| crystal | symmetry | system | theory | remark | result | measured |
|---|---|---|---|---|---|---|
| Si5C3 | Pm | at 3 GPa | r2SCAN meta-GGA | - | calculated band gap 0.00 eV | - |
| AlBN2 | R3m | - | rev-vdW-DF2 | - | volume 8.3 Å³ per atom | - |
| silver chromium diselenide | R3m | - | CHGNet 0.3.0 (machine-learned potential) | without LO-TO splitting | highest zone-center phonon frequency 201 cm⁻¹ | highest zone-centre phonon 263.7 cm⁻¹ (single crystal, in the basal plane, 14 K, infrared reflectivity) |
| B2 MgAg | - | at 2 GPa | DFT (PBEsol) | - | calculated band gap 0.00 eV | MgAg (Pm-3m) at ambient pressure: band gap 0 eV (metallic, no gap) |